Simulation summary

compound  symmetry  system  functional  remark  result  measured
ZnSiN₂  R3m  -  PET-OMAD-S (machine-learned potential)  -  Voigt–Reuss–Hill shear modulus 91.54 GPa; E_Hill 235.1 GPa; C11 326.3 GPa; C12 114.0 GPa; C13 97.74 GPa; C33 363.1 GPa  -
fluorite TiO₂  -  -  MACE-MPA-0 (machine-learned potential)  -  Voigt–Reuss–Hill shear modulus 84.44 GPa; E_Hill 226.2 GPa; relative total energy (C2/m phase taken as zero) 280.6 meV/atom; Poisson's ratio (Voigt–Reuss–Hill average) 0.339  TiO2 (rutile, P42/mnm): shear modulus 112.4 GPa (298 K, isotropic average), Young's modulus 283 GPa (ceramic), Poisson's ratio 0.29
GaAl2P3  P3m1  -  DFT-PBE  -  Voigt–Reuss–Hill shear modulus 48.40 GPa; E_Hill 121.0 GPa; C11 154.1 GPa; C12 48.79 GPa; C13 39.22 GPa  -
Sc₃BSn  Pm-3m  -  PET-OMat-S (machine-learned potential)  -  Voigt–Reuss–Hill shear modulus 68.84 GPa; E_Hill 164.0 GPa; C11 199.0 GPa; C12 33.18 GPa; C44 60.80 GPa; Poisson's ratio (Voigt–Reuss–Hill average) 0.191  -
SrTiO₃  Pm-3m  on the lattice of SrMnO3  DFT-PBEsol  -  Voigt–Reuss–Hill shear modulus 151.6 GPa; E_Hill 384.5 GPa; C11 521.7 GPa; C12 153.3 GPa; C44 133.1 GPa; Poisson's ratio (Voigt–Reuss–Hill average) 0.268  SrTiO3 (perovskite, Pm-3m): shear modulus 117 GPa (isotropic aggregate value); unstrained SrTiO3 (Pm-3m): Young's modulus 285 GPa, C11 318.1 GPa (single crystal, 293 K, ultrasonic), C44 121.5 GPa (single crystal, 300 K), Poisson's ratio 0.236; unstrained SrTiO3 (cubic perovskite, Pm-3m): C12 102 GPa (single crystal, 300 K, resonant ultrasound spectroscopy)
GeSi₃C₃Sn  C2  -  PET-OMAD-S (machine-learned potential)  -  Voigt–Reuss–Hill shear modulus 96.52 GPa; E_Hill 237.4 GPa; Poisson's ratio (Voigt–Reuss–Hill average) 0.230; empirically estimated Vickers hardness 14.57 GPa; aggregate compressional wave velocity VP 7.649 km/s; vt (polycrystal) 4.531 km/s  -
Ta₂AuPd  Pmmm  -  MACE-MPA-0 (machine-learned potential)  -  Voigt–Reuss–Hill shear modulus 68.36 GPa; E_Hill 185.4 GPa; Poisson's ratio (Voigt–Reuss–Hill average) 0.356; aggregate compressional wave velocity VP 4.329 km/s; vt (polycrystal) 2.044 km/s; Debye temperature from elastic constants 267.0 K  -
ordered Ta₀.₈Nb₀.₂C  C2/m  -  PET-OMAD-S (machine-learned potential)  -  Voigt–Reuss–Hill shear modulus 153.4 GPa; E_Hill 393.5 GPa  -
NbTiSi4  Amm2  -  PET-OMat-S (machine-learned potential)  -  Voigt–Reuss–Hill shear modulus 88.86 GPa; E_Hill 221.1 GPa  -
Sn2PbSeTe2  P3m1  -  DFT (LDA)  -  Voigt–Reuss–Hill shear modulus 27.86 GPa; E_Hill 70.04 GPa; C11 93.99 GPa; C12 22.14 GPa; C13 34.75 GPa; C33 64.34 GPa  -
ordered Cd₀.₅Zn₀.₅As₂  F222  -  PET-OMat-S (machine-learned potential)  -  Voigt–Reuss–Hill shear modulus 19.89 GPa; E_Hill 50.63 GPa; Poisson's ratio (Voigt–Reuss–Hill average) 0.273; aggregate compressional wave velocity VP 3.431 km/s; vt (polycrystal) 1.919 km/s; Debye temperature from elastic constants 219.1 K  -
ordered GaP₀.₅Sb₀.₅  P-4m2  on the lattice of In2PSb  MACE-MPA-0 (machine-learned potential)  -  Voigt–Reuss–Hill shear modulus 23.11 GPa; E_Hill 47.02 GPa; C11 47.06 GPa; C12 -4.73 GPa; C13 5.87 GPa; C33 37.95 GPa  -
SrMnSO₂  P4/mmm  -  PET-OMat-S (machine-learned potential)  not the ground state  Voigt–Reuss–Hill shear modulus 38.16 GPa; E_Hill 98.40 GPa; C11 156.1 GPa; C12 93.73 GPa; C13 23.79 GPa; C33 128.6 GPa  -
Fe₂CoNiB₄  Pm  -  MACE-MPA-0 (machine-learned potential)  -  Voigt–Reuss–Hill shear modulus 124.9 GPa; E_Hill 322.2 GPa; Poisson's ratio (Voigt–Reuss–Hill average) 0.290; aggregate compressional wave velocity VP 7.642 km/s; vt (polycrystal) 4.157 km/s; Debye temperature from elastic constants 695.3 K  -
Cr₂GaAs  P2₁  -  PET-OMat-S (machine-learned potential)  -  Voigt–Reuss–Hill shear modulus 73.60 GPa; E_Hill 177.4 GPa; Poisson's ratio (Voigt–Reuss–Hill average) 0.205; aggregate compressional wave velocity VP 5.258 km/s; vt (polycrystal) 3.203 km/s; Debye temperature from elastic constants 433.1 K  -
L12 Ni₃Au  -  -  EAM (force field)  -  Voigt–Reuss–Hill shear modulus 49.66 GPa; E_Hill 133.8 GPa; C11 182.9 GPa; C12 127.2 GPa; C44 73.11 GPa; Poisson's ratio (Voigt–Reuss–Hill average) 0.347  -
orthorhombic perovskite RbNbO₃  -  -  DFT-PBEsol  -  Voigt–Reuss–Hill shear modulus 51.32 GPa; E_Hill 132.7 GPa; Poisson's ratio (Voigt–Reuss–Hill average) 0.293; aggregate compressional wave velocity VP 5.597 km/s; vt (polycrystal) 3.029 km/s  -
hcp Pd  P6₃/mmc  -  PET-MAD-S 1.6 (machine-learned potential)  -  Voigt–Reuss–Hill shear modulus 38.45 GPa; E_Hill 107.2 GPa; C11 225.9 GPa; C12 162.9 GPa; C13 122.8 GPa; C33 253.0 GPa  Pd (Fm-3m): shear modulus 44.1 GPa (polycrystal, 293 K); Pd (fcc, Fm-3m): Young's modulus 117 GPa
Bi₂RuFeO₆  R3  -  MACE-MPA-0 (machine-learned potential)  -  Voigt–Reuss–Hill shear modulus 39.80 GPa; E_Hill 105.6 GPa; C11 170.9 GPa; C12 99.89 GPa; C13 69.15 GPa; C33 122.6 GPa  -
RuCoNiAl6  P3m1  -  MACE-MPA-0 (machine-learned potential)  -  Voigt–Reuss–Hill shear modulus 39.26 GPa; E_Hill 105.2 GPa; C11 166.4 GPa; C12 83.31 GPa; C13 78.07 GPa; C33 170.7 GPa  -
ordered Cd₀.₅Zn₀.₅S  P3m1  on the lattice of CdZnSe2  PET-OMAD-S (machine-learned potential)  -  Voigt–Reuss–Hill shear modulus 23.08 GPa; E_Hill 56.60 GPa; C11 64.50 GPa; C12 20.73 GPa; C13 15.48 GPa; C33 78.03 GPa  -
Sr2Ag2AsSb  P-6m2  -  PET-MAD-S 1.6 (machine-learned potential)  -  Voigt–Reuss–Hill shear modulus 30.41 GPa; E_Hill 75.21 GPa; C11 111.8 GPa; C12 42.15 GPa; C13 21.29 GPa; C33 61.62 GPa  -
In₂Al₂P₃Bi  Pm  -  MACE-MPA-0 (machine-learned potential)  -  Voigt–Reuss–Hill shear modulus 19.24 GPa; E_Hill 52.14 GPa; Poisson's ratio (Voigt–Reuss–Hill average) 0.355; aggregate compressional wave velocity VP 4.274 km/s; vt (polycrystal) 2.027 km/s; Debye temperature from elastic constants 229.3 K  -
Mo2Se3Te  P-3m1  -  PET-OMat-S+D3(BJ) (machine-learned potential)  -  Voigt–Reuss–Hill shear modulus 32.35 GPa; E_Hill 80.58 GPa; maximum zone-centre phonon frequency ω_max of the modelled cell 343.0 1/cm; total energy with respect to the P3m1 configuration with 6% unlike-atom pairs 1.895 meV/atom; Poisson's ratio (Voigt–Reuss–Hill average) 0.245  -
Sr2ScTaO6  Amm2  -  DFT-PBEsol  -  Voigt–Reuss–Hill shear modulus 76.80 GPa; E_Hill 198.0 GPa; Poisson's ratio (Voigt–Reuss–Hill average) 0.289; aggregate compressional wave velocity VP 6.439 km/s; vt (polycrystal) 3.507 km/s  -
Ni₃Cu₃Sn₂  Amm2  -  MACE-MPA-0 (machine-learned potential)  -  Voigt–Reuss–Hill shear modulus 49.15 GPa; E_Hill 131.0 GPa; Poisson's ratio (Voigt–Reuss–Hill average) 0.333; aggregate compressional wave velocity VP 4.620 km/s; vt (polycrystal) 2.312 km/s; Debye temperature from elastic constants 323.2 K  -
rocksalt YN  -  -  DFT-PBEsol  -  Voigt–Reuss–Hill shear modulus 128.6 GPa; E_Hill 308.5 GPa; C11 347.6 GPa; C12 82.57 GPa; C44 126.1 GPa; Poisson's ratio (Voigt–Reuss–Hill average) 0.199  -
ZrCoNiSi₂  I-4m2  -  SevenNet-0 (machine-learned potential)  -  Voigt–Reuss–Hill shear modulus 48.74 GPa; E_Hill 133.5 GPa; C11 214.2 GPa; C12 131.9 GPa; C13 149.2 GPa; C33 261.6 GPa  -
rutile SnO2  P42/mnm  at 8 GPa  MACE-MPA-0+D3(BJ) (machine-learned potential)  -  Voigt–Reuss–Hill shear modulus 71.60 GPa; E_Hill 194.6 GPa; C11 254.6 GPa; C12 229.5 GPa; C13 177.4 GPa; C33 413.5 GPa  SnO2 (P42/mnm) at ambient pressure: Young's modulus 262 GPa (single crystal, Voigt-Reuss-Hill average of ultrasonic elastic constants), C11 261.7 GPa (single crystal); SnO2 (cassiterite (rutile structure), P42/mnm) at ambient pressure: shear modulus 101.8 GPa (298 K, isotropic average), C12 177.2 GPa (298 K), C13 155.5 GPa (298 K), C33 449.6 GPa (298 K)
HfZrWN₃  P3m1  -  MACE-MPA-0 (machine-learned potential)  -  Voigt–Reuss–Hill shear modulus 99.24 GPa; E_Hill 265.0 GPa; C11 410.6 GPa; C12 208.1 GPa; C13 206.4 GPa; C33 351.9 GPa  -
ordered InSb₀.₂₅As₀.₇₅  P-43m  -  PBEsol+D3(BJ)  -  Voigt–Reuss–Hill shear modulus 23.30 GPa; E_Hill 61.40 GPa; C11 76.34 GPa; C12 46.09 GPa; C44 31.12 GPa; Poisson's ratio (Voigt–Reuss–Hill average) 0.318  -
CrMoN₂  P-3m1  -  MACE-MPA-0 (machine-learned potential)  -  Voigt–Reuss–Hill shear modulus 191.5 GPa; E_Hill 497.2 GPa; C11 628.1 GPa; C12 268.4 GPa; C13 291.6 GPa; C33 755.3 GPa  -